Computed values

1. SnGe₄C [I-4m2, #119], pressurized to 2 GPa: LDA density of states within about 0.2 eV of the Fermi level 0.153 states/eV per atom
2. AlB₄N₅ [R3m, #160], pressurized to 20 GPa: r²SCAN lattice constant a 2.620 Å, lattice constant c 32.33 Å, density 3.634 g/cm³, mean distance to the nearest neighbour 1.546 Å, shortest distance from B to its first shell of neighbours 1.505 Å, longest distance from B to its first shell of neighbours 1.599 Å
3. β-Si₃N₄, under uniaxial strain of -1.5% in the [11-20] direction: r2SCANh calculated smallest direct gap 5.962 eV; vs lab value: unstrained Si3N4 (c (cubic), Fd-3m): band gap 4.8 eV
4. Sn₃SiO₈ [R-3, #148]: optB86b-vdW hole mass (harmonic mean over directions) 2.212 m_e
5. Na2HfI6 [R-3]: r2SCAN+D3(BJ) formation energy -1.49 eV per atom
6. PbHf₃Ba₄O₁₂ [P4/mmm, #123]: MACE-MPA-0 (machine-learned potential) formation energy -3.10 eV per atom
7. Pb₂ZnMgBr₈ [C2/m, #12]: HSE06+D3(BJ) lowest optical phonon at the zone centre (negative if imaginary) 29.73 cm⁻¹
8. Lu₄Ba₃O₉ [R3, #146], under uniaxial strain of -0.75% in the [1-100] direction: DD-r2SCANH calculated band gap 6.07 eV; vs lab value: unstrained Lu4Ba3O9 (R3): band gap 5.64 eV (powder, diffuse reflectance)
9. PtAg₃Mg₄Sb₄ [P-43m, #215]: PBEsol (remark: doubtful) energy of mixing from MgPtSb and MgAgSb in the F-43m structure -7.229 meV/atom
10. GaZn₂YMg [I-4m2, #119], in the MgYZn₂Pb lattice: HSEsol (remark: without LO-TO splitting) highest zone-center phonon 233 cm⁻¹
11. WMoNaK₃O₈ [P3m1, #156], under uniaxial strain of +1% in the [11-20] direction, other dimensions fixed: HSE06 (remark: doubtful: the cells may differ in a second way, such as a distortion that only some of them made, so their differences needn't come from the stated change) calculated smallest direct gap 6.368 eV, energy relative to the unstrained cell 0.144 meV/atom, uniaxial stress, positive in tension 0.308 GPa
12. Pt₂Zr [I4/mmm, #139]: MS-B86bl volume 17.3 Å³ per atom